- CsAlMo2O8 (space group P-3m1, #164): DFT (PBEsol) (remark: without LO-TO splitting) highest-frequency Γ mode without LO–TO splitting 998 1/cm
- ZrCu2Cd (space group Fm-3m, #225): HSE06 hybrid DFT (remark: without LO-TO splitting) highest-frequency Γ mode without LO–TO splitting 201 1/cm
- WMo3S6Te2 (space group P3m1, #156), +1.2% biaxial strain in the (0001) plane: r2SCAN+rVV10 (remark: without LO-TO splitting) highest-frequency Γ mode without LO–TO splitting 452 1/cm
- PtCu (space group Pmmn, #59): DFT (PBEsol) (remark: without LO-TO splitting) highest-frequency Γ mode without LO–TO splitting 220 1/cm
- CaScCu2Si2 (space group P-3m1, #164): DFT (PBEsol) (remark: without LO-TO splitting) highest-frequency Γ mode without LO–TO splitting 342 1/cm
- Co5Pt (space group Cmmm, #65): PET-OMat-S (machine-learned potential) (remark: without LO-TO splitting) highest-frequency Γ mode without LO–TO splitting 252 1/cm
- SiSe2 (space group P6322, #182): N12 (remark: without LO-TO splitting) highest-frequency Γ mode without LO–TO splitting 440 1/cm; vs experiment: SiSe2 (bulk chain structure of edge-sharing tetrahedra, Ibam): highest zone-centre phonon = 515 cm⁻¹ (Raman)
- TaNi2Si2 (space group I4/mmm), at 10 GPa: HSE06 hybrid DFT (remark: without LO-TO splitting) highest-frequency Γ mode without LO–TO splitting 603 1/cm
- NaBiTi2O6 (space group R3, #146), on the lattice of NaBiHf2O6: DFT (PBEsol) (remark: without LO-TO splitting) highest-frequency Γ mode without LO–TO splitting 754 1/cm
- La2Rh (space group R-3m, #166), -0.8% biaxial strain in the (0001) plane: PET-MAD-S 1.6 (machine-learned potential) (remark: without LO-TO splitting) highest-frequency Γ mode without LO–TO splitting 138 1/cm
- ZnAl2Te4 (space group P-42m, #111): DFT (PBEsol) (remark: without LO-TO splitting) highest-frequency Γ mode without LO–TO splitting 352 1/cm
- Zn2Hg3Te5 (space group I-4m2, #119): DFT (PBEsol) (remark: without LO-TO splitting) highest-frequency Γ mode without LO–TO splitting 179 1/cm
- V2Sn (space group I4/mmm, #139): r2SCAN meta-GGA (remark: without LO-TO splitting) highest-frequency Γ mode without LO–TO splitting 265 1/cm
- In3NAs2 (space group P3m1, #156): SG4 (remark: without LO-TO splitting) highest-frequency Γ mode without LO–TO splitting 506 1/cm
- Ga6P3As2Sb (space group P-4m2, #115): GFN1-xTB (tight binding) (remark: without LO-TO splitting) highest-frequency Γ mode without LO–TO splitting 323 1/cm
- SrRh2As2 (space group I4/mmm), +3.6% uniaxial strain along [001]: DFT (PBEsol) (remark: without LO-TO splitting) highest-frequency Γ mode without LO–TO splitting 257 1/cm